Simulation summary

[DFT (r2SCAN)] tetragonal ordered ZnTe₀.₅Se₀.₅ (I-42d, No. 122): G-modulus = 28 GPa, tensile modulus = 71 GPa
[DFT (r2SCAN)] monoclinic LiCa₃Zr₃TaO₁₂ (P2₁, No. 4): density = 5.16 g/cm^3, decomposition energy (negative if stable) = 8 meV/atom, E_coh per atom = 6.78 eV per atom
[r²SCAN+U] monoclinic NaCaMgFeSi₄O₁₂ (C2, No. 5): maximum longitudinal piezoelectric strain coefficient = 2.6 pC/N, maximum longitudinal piezoelectric constant e33 = 0.39 C/m2, max. clamped-film piezoelectric constant e31,f = 0.27 C/m2, hydrostatic piezoelectric coefficient dh = 1.8 pC/N, minimum principal converse piezoelectric coefficient d with the field along the polar axis = -0.5 pC/N, max. piezoelectric shear coefficient d_shear = 4.66 pC/N
[DFT (r2SCAN)] orthorhombic YMgGa₃ (Cmcm, No. 63): magnetic moment = 0.00 Bohr magnetons per atom
[anisotropic Eliashberg theory in r²SCAN] orthorhombic TiAlGe (Cmcm, No. 63): anisotropic Migdal–Eliashberg critical temperature Tc (r²SCAN, SOC-corrected where applicable) = 0.0 K
[hybrid DFT (HSE06)] monoclinic Sr₂BiScO₆ (P2₁/c, No. 14): computed direct band gap = 3.86 eV
[hybrid DFT (HSE06)] orthorhombic Ag₃TaTe₂Se₂ (Cmm2, No. 35): computed direct band gap = 2.49 eV, computed SOC-corrected band gap = 1.88 eV
[Boltzmann equation in r²SCAN+U] tetragonal LiNiNbO₄ (P4₁22, No. 91), temperature: 300 (remark: without scattering by spins): average lattice thermal conductivity at 300 K (r2SCAN+U) = 4.80 W/m-K, lowest directional κL at 300 K (r2SCAN+U, phonon BTE) = 4.58 W/m-K, ratio of maximum to minimum directional lattice thermal conductivity at 300 K from the Boltzmann transport equation with r2SCAN+U = 1.12
[DFT (r2SCAN)] PtSi (P213): ΔHf = -0.45 eV per atom [measured: PtSi (Pnma): formation enthalpy = -120 kJ/mol (298.15 K)]
[hybrid DFT (HSE06)] triclinic Ag₂HgSnTeSe₃ (P1, No. 1): computed electronic band gap = 0.43 eV
[DFT (r2SCAN)] orthorhombic Cs₂TeO₄(010) surface (Pnma, No. 62): surface energy γ = 0.22 J m⁻²
[DFT (r2SCAN)] trigonal ordered Mg₀.₂Zn₀.₈Se (P3m1, No. 156): density = 4.82 g/cm^3, decomposition energy (negative if stable) = 14 meV/atom, E_coh per atom = 2.99 eV per atom
[DFT (r2SCAN)] Ir2InB2 (I4/mmm): Fermi velocity (RMS average) = 3.74 10⁵ m/s, plasma energy along the a direction = 3.30 eV, b-axis plasma energy ħω_p = 3.30 eV, plasma frequency for light polarized along c = 2.94 eV
[r²SCAN+rVV10] orthorhombic SnO (Cmcm, No. 63): computed electronic band gap = 1.33 eV [measured: SnO (P4/nmm): band gap = 0.7 eV (indirect, optical absorption)]
[Boltzmann equation in r²SCAN+rVV10] orthorhombic SiAs₂ (Pbam, No. 55): coherence fraction κC/(κP + κC) at 300 K from r2SCAN BTE calculations = 0.37 %, κph anisotropy ratio (max/min, 300 K, r2SCAN-BTE) = 24.08, minimum over directions of the lattice thermal conductivity κl at 300 K from r2SCAN Boltzmann transport = 1.78 W/m-K, mean relative phonon linewidth at 300 K (BTE, r2SCAN) = 0.42 %, directionally averaged lattice thermal conductivity κL at 300 K from the r2SCAN phonon BTE = 16.68 W/m-K
[DFT (r2SCAN)] cubic Fe₁₁Si₅ (Pm-3m, No. 221): ΔHf = -0.17 eV per atom